Calculated properties

According to HSE, a slab model of the (110) surface of CoIr$_{2}$ (around 9 Å thick, {100} surface in the parent cubic setting, substitutional Fe on the outermost Co sites) (remark: doubtful) has an electron work function of 5.11 eV.
At the r²SCAN+SOC level, the neutral $\mathrm{V_{Zn}}$ defect (5-fold site) in monoclinic Zn$_{5}$AuY$_{2}$ (space group P2$_{1}$/m, no. 11) (cell size N$_{atoms}$ = 32) shows an average DOS within approximately ±0.4 eV of the Fermi level of 0.511 states/eV per atom.
At the HSE level, antifluorite Be$_{2}$C shows a Poisson's ratio (Voigt–Reuss–Hill average) of 0.080, a longitudinal acoustic velocity (polycrystalline average) of 14.75 km/s, a transverse sound velocity v$_{t}$ of the polycrystalline aggregate of 9.965 km/s and an elastic Debye temperature θ$_{D}$ of 1721 K. Experiment gives it a Poisson's ratio of 0.1.
At the GGA-PBEsol level, the $\mathrm{Be_{Pd}}$ defect in C11b PdTi$_{2}$ (1-in-9 replacement) shows a substitution energy E$_{sub}$ of 1.58 eV.
According to MACE-MPA-0 (machine-learned potential), the (100) tetragonal V$_{7}$Si surface (space group I4/mmm, no. 139) (8.4 Å thin film) has a surface energy γ of 2.36 J m⁻².
According to HISS, the (10$\bar{1}$0) hexagonal AlV$_{3}$Nb$_{2}$ surface (space group P6$_{3}$/mmc, no. 194) (12.7 Å thin film) has an electron work function of 4.03 eV.
According to r²SCAN, rhombohedral Cu$_{3}$CaSi$_{3}$GeO$_{12}$ (space group R$\bar{3}$, no. 148) has a longitudinal acoustic velocity (polycrystalline average) of 9.412 km/s, a transverse sound velocity v$_{t}$ of the polycrystalline aggregate of 5.555 km/s and an elastic Debye temperature θ$_{D}$ of 894.1 K.
According to GGA-PBEsol, rhombohedral Al$_{4}$PtCeGe$_{2}$ (space group R$\bar{3}$m, no. 166) has a unit-cell parameter a of 4.180 Å and a length of lattice vector c of 31.16 Å.
According to SCAN, monoclinic SnSi$_{2}$Ge$_{3}$ (space group P2$_{1}$, no. 4) has an average DOS within approximately ±0.4 eV of the Fermi level of 0.079 states/eV per atom.
According to r²SCAN, hexagonal GaAu (space group P6$_{3}$/mmc, no. 194) has a mean atomic volume of 18.7 A^3/atom. As measured, GaAu (Pnma) has a volume of 17.14 Å³/atom (diffraction).
According to HISS, the $\mathrm{As_{Sb}}$ defect in tetragonal Pd$_{2}$TiSb (space group P4/mmm, no. 123) (1-in-8 replacement) has an average DOS within approximately ±0.4 eV of the Fermi level of 0.391 states/eV per atom.
At the MS-B86bl level, the $\mathrm{Sn_{Pd}}$ defect in L12 Cu$_{3}$Pd (1-in-8 replacement) (remark: doubtful: it includes the strain energy of another functional's geometry) shows a substitution energy E$_{sub}$ of -0.10 eV.
At the r²SCAN level, the (11$\bar{2}$0) rhombohedral BeK$_{2}$Rb$_{2}$As$_{2}$ surface (space group R$\bar{3}$m, no. 166) (14.2 Å thin film) shows a VBM depth below vacuum of 2.68 eV.
At the HISS level, the (11-20) surface of RbErO2 (space group R-3m) (3.4 Å film) shows a maximum atom-resolved spin moment of 2.943 μ_B.
At the DFT-LDA level, the (110) orthorhombic Ga$_{2}$ScN$_{3}$ surface (space group Cmc2$_{1}$, no. 36) (9.7 Å thin film) (remark: doubtful: it includes the strain energy of another functional's geometry) shows a surface energy γ of 1.69 J m⁻².
At the GGA-PBEsol level, a neutral Au interstitial in KAuC2 (space group P4/mmm) (32-atom cell) shows a calculated maximum gap around the Fermi energy of 1.259 eV and a calculated energy separation between the highest filled and lowest empty states of 0.000 eV.
According to r²SCAN, the $\mathrm{Sn_{In}}$ defect in hexagonal InAu$_{2}$Ca (space group P6$_{3}$/mmc, no. 194) (1-in-8 replacement) (remark: doubtful) has a substitution energy E$_{sub}$ of 0.22 eV.
At the r²SCAN level, the (101) surface of Sr3Co2O4Cl2 (space group I4/mmm) (7.6 Å film) shows a mean NN distance of 2.282 Å, an extent of the slab's atomic coordinates along the surface normal of 7.425 Å and a shortest interatomic distance d$_{min}$ of 1.914 Å.
At the r²SCAN level, the neutral $\mathrm{V_{As}}$ defect (site 1 of 2) in monoclinic ordered Sc$_{2}$AsSe$_{0.5}$S$_{0.5}$ (space group P2/m, no. 10) (cell size N$_{atoms}$ = 32) shows an average nearest-neighbor outward relaxation at the defect site of 0.104 Å and a maximum host-atom displacement of 0.125 Å.
At the r²SCAN level, a two-dimensional crystal of monoclinic ReNb$_{3}$Se$_{8}$ (space group Cm, no. 8) (2L) shows an average DOS within approximately ±0.2 eV of the Fermi level of 0.219 states/eV per atom, a spin polarization near the Fermi level of -61.54 % and a maximum atom-resolved spin moment of 0.585 μ_B.
At the GGA-PBEsol level, a slab model of the (110) surface of NbTiO$_{4}$ (t$_{film}$ ≈ 7 Å, surface ∥ parent {100}_tet) shows an electron work function of 4.47 eV.
At the GGA-PBEsol level, Li2HgBr4 (space group I-4) shows a K$_{0}$ of 12 GPa.
At the DFT-LDA level, a neutral O vacancy in Mg2HfO4 (space group I41/amd) (28-atom cell, from the pure elements) (remark: doubtful: it includes the strain energy of another functional's geometry) shows an E$_{form}$ of 7.30 eV.
According to r²SCAN, Ge substituting for Al (6-fold site) in sillimanite (Al2SiO5) (space group Pnma) (1 in 8) has a unit-cell parameter a of 7.777 Å, a lattice constant b of 5.829 Å, a length of lattice vector c of 7.566 Å, an average of the 6 shortest interatomic distances from the doping site of 2.052 Å and a per-atom volume change ΔV/V$_{0}$ of 3.236 %.
At the GGA-PBEsol level, FrTl2Cl3 (space group I4/mmm) shows a mean atomic volume of 36.0 A^3/atom.
At the MACE-MPA-0 (machine-learned potential) level, tetragonal In$_{2}$Rh (space group I4/mcm, no. 140) shows a lowest zone-center optical phonon frequency (negative if imaginary) of 49.67 cm⁻¹.
According to r²SCAN+D3(BJ)-ATM, the $\mathrm{Sb_{Sn}}$ defect (site 4 of 4) in hexagonal Sn$_{3}$InAu$_{2}$ (space group P$\bar{6}$m2, no. 187) (1-in-18 replacement) has an average DOS within approximately ±0.4 eV of the Fermi level of 0.416 states/eV per atom.
At the BLYP level, CsCl-type PdMn shows an average DOS within approximately ±0.4 eV of the Fermi level of 0.702 states/eV per atom and a maximum atom-resolved spin moment of 3.701 μ_B. Measurements on PdMn (CuAuI type, P4/mmm) find an ordered moment of 4.4 μB (for Mn, 298 K, neutron diffraction).
According to HSE, the (100) orthorhombic ordered Cd$_{0.5}$Zn$_{0.5}$O surface (space group Pna2$_{1}$, no. 33) (14.7 Å thin film) has an electron affinity (EA) of 4.59 eV.
According to r²SCAN, tetragonal Co$_{2}$RuMgC (space group P4/mmm, no. 123) has an average DOS within approximately ±0.4 eV of the Fermi level of 0.704 states/eV per atom, a spin polarization near the Fermi level of -61.86 % and a maximum atom-resolved spin moment of 1.168 μ_B.
At the MACE-MPA-0 (machine-learned potential) level, the (11$\bar{2}$0) rhombohedral PdCoSi$_{4}$ surface (space group R$\bar{3}$m, no. 166) (3.9 Å thin film) shows a surface energy γ of 1.30 J m⁻².
At the GGA-PBEsol level, the neutral $\mathrm{V_{Lu}}$ defect (3-fold site) in hexagonal Rh$_{3}$Lu$_{5}$ (space group P6$_{3}$/mcm, no. 193) (cell size N$_{atoms}$ = 32) shows an average DOS within approximately ±0.4 eV of the Fermi level of 0.636 states/eV per atom.